DFT results

1T-tantalum diselenide / BEEF-vdW / density of states within about 0.2 eV of the Fermi energy: 0.558 states/eV per atom / average v$_{F}$: 4.797 10⁵ m/s
magnesium hexafluorotitanate [Fm-3m, no. 225] / HSE / calculated minimum direct band gap: 6.843 eV
SrHfCoAs$_{2}$ [I-4m2, no. 119] / PET-OMat-S (machine-learned potential) / G$_{H}$: 25.28 GPa / modulus of elasticity (Hill average): 67.05 GPa / C$_{11}$: 108.3 GPa / C$_{12}$: 52.47 GPa / C$_{13}$: 46.85 GPa / C$_{33}$: 78.88 GPa
chalcopyrite cadmium silicon arsenide, (100)-plane biaxial strain: +2% / PET-MAD-S 1.6 (machine-learned potential) (remark: without LO-TO splitting) / highest-frequency Γ mode without LO–TO splitting: 373 1/cm
Cd2Zn5Te7 [R3m] / Stillinger-Weber (force field) / average volume per atom: 29.9 Å³/atom
In$_{3}$AlP$_{4}$ [I-42m, no. 121], (100)-plane biaxial strain: -2.4% / LDA (VWN) / calculated bandgap energy: 1.01 eV [measured: In3AlP4 (alloy, P63mc): band gap = 2.05 eV (nanostructure, 300 K, cathodoluminescence)]
MgPtPd$_{2}$ [P4/mmm, no. 123], (001)-plane biaxial strain: -2% / r²SCAN (remark: without LO-TO splitting) / highest-frequency Γ mode without LO–TO splitting: 272 1/cm
Ba$_{4}$GeP [P4/mmm, no. 123] / SCAN / density of states within about 0.4 eV of the Fermi energy: 0.521 states/eV per atom
InGa3As4 [I-42m], at 3 GPa / CHGNet 0.3.0 (machine-learned potential) (remark: without LO-TO splitting) / highest-frequency Γ mode without LO–TO splitting: 192 1/cm
Cd$_{2}$MgSTe$_{2}$ [Cm, no. 8] / r²SCAN / mean distance between the Mg site and its first-shell neighbors: 2.438 Å
Sn$_{7}$Ge$_{3}$Pb$_{2}$ [P3m1, no. 156] / rVV10 (remark: doubtful: it includes the strain energy of another functional's geometry) / formation enthalpy: 0.11 eV/atom
Zn3S2Se [R3m] / GGA-PBEsol / formation enthalpy: -0.76 eV/atom
ZrAuZn$_{4}$ [P6/mmm, no. 191], (11-20)-plane biaxial strain: +0.8% / HSE12s+SOC / calculated bandgap energy: 0.00 eV
Mg$_{2}$Cd$_{3}$ZnO$_{6}$ [C2, no. 5] / HSE / average volume per atom: 17.0 Å³/atom
Sn3Se2I2 [C2/m] / r²SCAN / calculated bandgap energy: 0.81 eV
In$_{2}$TaNbO$_{8}$ [P2, no. 3], (010)-plane biaxial strain: +1.5% / HSE06+BSE / binding energy E$_{bind}$ of the lowest momentum-direct exciton: 0.605 eV / E$_{opt}$ (first bright exciton): 4.477 eV / n$_{BSE}$(589 nm): 2.285